DFT results

Pb3Ge3WO12 [R3, #146] | DFT-PBEsol | lattice parameter a 11.42 Å | c-axis length 8.642 Å | ρ 6.204 g/cm^3 | mean NN distance 1.862 Å
Hg2ZnS2Se [P3m1, #156], -1% axial strain in the [1-100] direction | DFT-PBE | lattice parameter a 4.125 Å | c-axis length 10.36 Å | ρ 6.580 g/cm^3 | mean NN distance 2.509 Å | shortest S nearest-neighbour distance 2.463 Å | maximum first-shell S–neighbour separation r_max 2.583 Å
Pd5In3 [Pbam, #55], (010) biaxial strain, ε = -0.5% | DFT-PBE | lattice parameter a 5.721 Å | lattice constant b 11.38 Å | c-axis length 4.223 Å | ρ 10.59 g/cm^3 | mean NN distance 2.768 Å | shortest Pd nearest-neighbour distance 2.721 Å; vs lab value: Pd5In3 (Pbam): a = 5.6, b = 11.02, c = 4.239 Å (diffraction, on the paper's own axes)
ordered In0.5Ga0.5S0.25Se0.75 [R3m, #160], (0001) biaxial strain, ε = -0.8% | PBE+D3(BJ) | lattice parameter a 3.821 Å | c-axis length 48.74 Å | ρ 5.158 g/cm^3 | mean NN distance 2.535 Å | shortest Se nearest-neighbour distance 2.492 Å | maximum first-shell Se–neighbour separation r_max 2.616 Å